Calculated properties

When AlLiNa2F6 (No. 15) is calculated with r2SCAN+rVV10, the net magnetic moment μ is 0.00 Bohr magnetons per atom.
We ran DFT-r2SCAN on AlTaO4 (aluminum tantalate) (No. 109) and found that its pressure coefficient of the highest zone-center phonon frequency is 4.71 cm⁻¹ per GPa, its mode Grüneisen parameter γi for the highest zone-centre optical mode is 1.25, its pressure derivative of the highest Raman-active phonon frequency is 4.71 cm⁻¹ per GPa, its minimum Grüneisen parameter of zone-center modes above 50 cm⁻¹ is -4.05, its bulk modulus under hydrostatic pressure is 236 GPa and its highest Γ-point phonon frequency without LO–TO splitting is 891 cm^-1.
We ran DFT-r2SCAN on Sc2TcCu (Fm-3m) and found that its net magnetic moment μ is 0.00 Bohr magnetons per atom.
We ran DFT-PBE on Ga5Zr11 (No. 97) and found that its atomic volume is 20.6 Å³/atom.
We ran r2SCAN+rVV10 on TlKTe3 (No. 15) and found that its energy relative to competing phases is 10 meV atom⁻¹.
We ran r2SCAN+rVV10 on LiWO3(OH)·H2O (P21) and found that its mass per unit volume is 4.96 g/cm^3, its energy relative to competing phases is 24 meV atom⁻¹ and its E_coh is 4.90 eV per atom.
When MgPd6SnB (F-43m) is calculated with r2SCAN, at 300 K with vibrations, the phonon-corrected volume V at 300 K from the r2SCAN meta-GGA is 15.10 Å³/atom.
We ran DFT-HSE06 on PbAl(OH)2F3 (P-1) and found that its theoretical band gap is 5.93 eV.
When N3H12Ga2P3O12 (No. 15) is calculated with DFT-r2SCAN, the E_f is -1.47 eV per atom.
As measured, LiBH4 (Pnma) has a formation enthalpy of -190.8 kJ/mol (298 K). We ran rev-vdW-DF2 on LiBH4 (lithium borohydride) (No. 62) and found that its E_f is -0.34 eV per atom.
When TeO2 (P41212) is measured, the density is 5.9 g/cm³ and the cohesive energy is 241.8 kcal/mol. When TeO2 (tellurium dioxide) (No. 33) is calculated with r2SCAN+rVV10, the mass per unit volume is 5.12 g/cm^3, the energy relative to competing phases is 85 meV atom⁻¹ and the E_coh is 3.77 eV per atom.
Measurements on MgGeN2 (Pna21) find a band gap of 4.28 eV (film, optical transmittance). When orthorhombic MgGeN2 (Pna21) is calculated with DFT-HSE06, the theoretical minimum direct band gap is 4.14 eV.
We ran DFT-HSE06 on Al2CdTe4 (No. 164) and found that its theoretical minimum direct band gap is 1.03 eV.
When Cd2Cl3 (No. 12) is calculated with DFT-HSE06, the theoretical band gap is 3.09 eV.
We ran DFT-r2SCAN on TaSe3 (P21/m) and found that its photon-energy span of the hyperbolic band is 0.72 eV, its chroma is 8, its CIE L* is 65, its a* value is 6, its colour coordinate b* is 6 and its minimum principal-axis plasma energy ħω_p,min is 1.05 eV.
We ran DFT-r2SCAN on Ca8SrP (No. 164) and found that its largest atom-resolved magnetic moment is 0.07 μB, its magnetization is 0.03 T and its magnitude of the spin polarisation P at the Fermi energy is 19 %.
As measured, AgGaO2 (Pna21) has a band gap of 2.19 eV (powder). We ran DFT-HSE06 on AgGaO2 (silver gallium oxide) (No. 33) and found that its theoretical band gap is 1.85 eV.
As measured, Ga2S3 (β, monoclinic, Cc) has a size of the birefringence of 0.0239 (single crystal). We ran r2SCAN, of the electrons alone on Ga2S3 (C2/m) and found that its optical birefringence is 0.067 and its refractive index n is 2.709.
When Rb2Ti6O13 (rubidium hexatitanate) (No. 12) is calculated with DFT-HSE06, the net magnetic moment μ is 0.00 Bohr magnetons per atom.
We ran DFT-r2SCAN on CaSrSe2S2 (No. 22) and found that its average electron effective mass is 0.45 m_e.
When Ag3Cs4Cl3 (No. 166) (wavelength: 633, thickness: 10) is calculated with r2SCAN, for the best-conducting or the mean polarisation, the lowest plasmon resonance energy (max-conductivity or avg. polarization) is 2.39 eV and the photon energy at which the interband ε2 reaches 1 for the best-conducting or the mean polarization is 0.53 eV.
When HfZrAsBr2 (P3m1) is calculated with r2SCAN+rVV10, the photon-energy span of the hyperbolic band is 1.15 eV, the chroma is 14, the CIE L* is 66, the a* value is -11, the colour coordinate b* is 9 and the minimum principal-axis plasma energy ħω_p,min is 0.51 eV.
When ZrPdRa2O6 (No. 164) is calculated with DFT-r2SCAN, the mass per unit volume is 7.44 g/cm^3 and the E_coh is 5.42 eV per atom.
When CuAg2BaTe3 (No. 11) is calculated with r2SCAN, from the Fermi surface, the mean plasma frequency is 3.42 eV.